Compound  Symmetry  System  measured  Theory  Remark  Result
Ge2Si  Cmc2_1  -  -  DFT-HSE06  -  average volume per atom 21.9 Å³ per atom
Ga4BiSb3  P-43m  (2 1 0) facet  -  DFT-r2SCAN  -  surface energy σ 0.66 J/m2
PdPt3S4  P4_2/m  -  -  DFT-r2SCAN  -  E_f -0.50 eV/atom
CrO2  I4/m  -  CrO2 (P42/mnm): density 4.9 g/cm³, cohesive energy 5.16 eV per atom  DFT-r2SCAN  -  theoretical density 4.02 g/cc; formation energy with respect to competing phases 87 meV per atom; atomisation energy per atom 5.15 eV/atom; total DOS at the Fermi energy 0.31 per eV per atom
GaGeSe  R-3m  -  -  DFT-HSE06  -  HSE06 Fermi surface complexity factor for electrons 0.9; smallest principal electron effective mass (HSE06) 0.12 m_0; HSE06 electron effective mass along the heaviest direction 0.13 m_0; smallest HSE06 direct gap between the first and second conduction bands near the band edge 1.02 eV; assured HSE06 conduction-band complexity factor 0.9; assured HSE06 electron DOS effective mass 0.12 m_0
hausmannite (Mn3O4)  -  -  -  r2SCAN+U  -  rigidity modulus 50 GPa; Young's modulus E 133 GPa
Mn2CrTi2O8  P1  -  -  Meep, on r2SCAN+U with the gap of HSE06  -  extinction ratio of the wire grid at 193 nm 42.4 dB; transmission of the wire grid at 193 nm 26 %
Ni(BrO3)2  P3  -  -  r2SCAN+U  the magnetic order is undecided  largest local moment 1.72 μ_B; saturation magnetization 0.19 T; energetic preference for ferromagnetism over the lowest-lying alternative ordering 0.0 meV per magnetic atom
CrTaO4  P2/c  -  CrTaO4 (alloy, P42/mnm): bulk modulus 181 GPa  DFT-r2SCAN  -  bulk modulus K 225 GPa
NaAgGaAlO4  P21  -  -  r2SCAN+rVV10  -  energy separation to the next conduction band at the CBM 4.08 eV; smallest separation ΔE_min to the next band for near-edge hole states 0.00 eV; hole effective mass in the lightest direction 2.76 m_0; effective hole mass mh* along the direction of largest mass 11.89 m_0; magnitude of the exchange splitting of the valence band edge 0.00 eV; energy separation to the next band at the valence band maximum 0.14 eV
WTeSe  P63mc  (0001) surface  -  r2SCAN+rVV10  -  surface energy σ 0.22 J/m2
CaCuPt2O6  Cmmm  -  -  DFT-r2SCAN  -  E_f -1.26 eV/atom
TlSn2Br5  P2_1/c  -  -  r2SCAN+rVV10  -  theoretical density 5.59 g/cc; formation energy with respect to competing phases 9 meV per atom; atomisation energy per atom 2.96 eV/atom
TlGaTe2  I4/mcm  temperature: 600, bands: hse06, carriers: electrons, doping: 19  -  strained cells' stresses (r2SCAN)  -  longitudinal modulus used as AMSET input 44 GPa
ordered KTa0.5Nb0.5O3  R3m  -  -  DFT-r2SCAN  -  E_f -2.85 eV/atom
K2RuSnH6  Fm-3m  (311) surface  -  DFT-r2SCAN  perhaps lowered by a distortion  surface energy σ 0.10 J/m2
K6InP2  I4/mcm  -  -  r2SCAN+rVV10  -  E_f -0.26 eV/atom
ordered Sn0.125Ge0.75Si0.125  I-42m  -  -  DFT-r2SCAN  -  total magnetic moment per atom 0.00 μB/atom
Cu14GaGe  Amm2  -  -  r2SCAN with the coupling to phonons  -  γ (r2SCAN) 14.72 mJ/(mol K²)
YScZrB6  P6mm  -  -  DFT-r2SCAN  -  E_f -0.86 eV/atom
Be6Al6C3Se5S4  P-4m2  temperature: 300  -  DFT-r2SCAN  -  maximum directional lattice thermal conductivity at 300 K from the Boltzmann transport equation with r2SCAN 58.89 W/mK; average lattice thermal conductivity κL at 300 K without isotope scattering (Boltzmann transport equation, r2SCAN) 57.68 W/mK; four-phonon contribution to the total scattering rate of heat-carrying phonons at 300 K (BTE, r2SCAN) 4.8 %; MFP below which phonons contribute 50% of κ_lat at 300 K (r²SCAN, BTE) 110.3 nm; κ_lat along the a axis at 300 K from the phonon Boltzmann equation in r2SCAN 58.89 W/mK; κph(300 K) parallel to b from the Peierls–Boltzmann equation at the r²SCAN level 58.89 W/mK
CsLiZn2Br6  P1  -  -  G0W0 from r2SCAN  -  minimum direct gap from r²SCAN-based G₀W₀ 6.33 eV; lowest direct bandgap relative to the fundamental bandgap (one-shot GW from r2SCAN) 0.00 eV
MnCoRuSb  F-43m  -  -  DFT-r2SCAN  -  E_f -0.18 eV/atom
ScSbSe3  R3m  -  -  DFT-HSE06  -  theoretical Eg 1.35 eV